[MACE-MPA-0+D3(BJ) (machine-learned potential)] LiBGeO4 (I-4): atomic volume = 10.2 Å3/atom; vs expt.: volume 9.99 Å³/atom (diffraction)
[PBE] cristobalite-like germanium diselenide (I-42d), -2.4% strain applied along the [100] axis: theoretical minimum direct band gap = 1.642 eV; vs expt.: unstrained GeSe2 (P21/c): band gap 2.5 eV (crystalline)
[PBE] InGaY2N4 (P-42m): compression modulus = 119 GPa
[PBE+D3(BJ)] LiH2N (P42/ncm) (remark: doubtful): birefringence (ne − no) = -0.046
[optB88-vdW] GeSi13 (R3m), (0001) in-plane biaxial strain of +1%: conduction-band effective mass = 0.28 m_e
[rSCAN] ordered LuIn0.5Ga0.5Se3 (P-6m2): theoretical band gap = 0.00 eV
[HSE06+D3(BJ)] ordered Zr0.5Ti0.5O2 (Pmn21), shear strain of +4.5% between the [100] and [010] directions: theoretical band gap = 4.98 eV; vs expt.: unstrained Zr0.5Ti0.5O2 (alloy, Pbcn): band gap 3.65 eV (diffuse reflectance at room temperature)
[rVV10] InBN2 (P-6m2) (remark: doubtful): unit cell dimension c = 6.784 Å
[PW91] germanium monoselenide (GeSe), isolated sheet, under an in-plane biaxial strain of +0.8%: ionisation energy = 4.69 eV
[PET-MAD-S 1.6 (machine-learned potential)] HfSTe, sheet, +2.4% biaxial strain in its plane: ΔE vs. the undeformed cell = 11.53 meV atom⁻¹, avg. in-plane σ2D (tension > 0) = 1.714 N/m
[rSCAN] ordered ScAl0.5Ga0.5O3 (Cm), (010) in-plane biaxial strain of +2.4% (remark: doubtful): harmonic mean of the directional hole effective masses = 3.116 m_e
[PBEsol] RuIrCo (P3m1), (0001) in-plane biaxial strain of -2.25%: atomic volume = 12.3 Å3/atom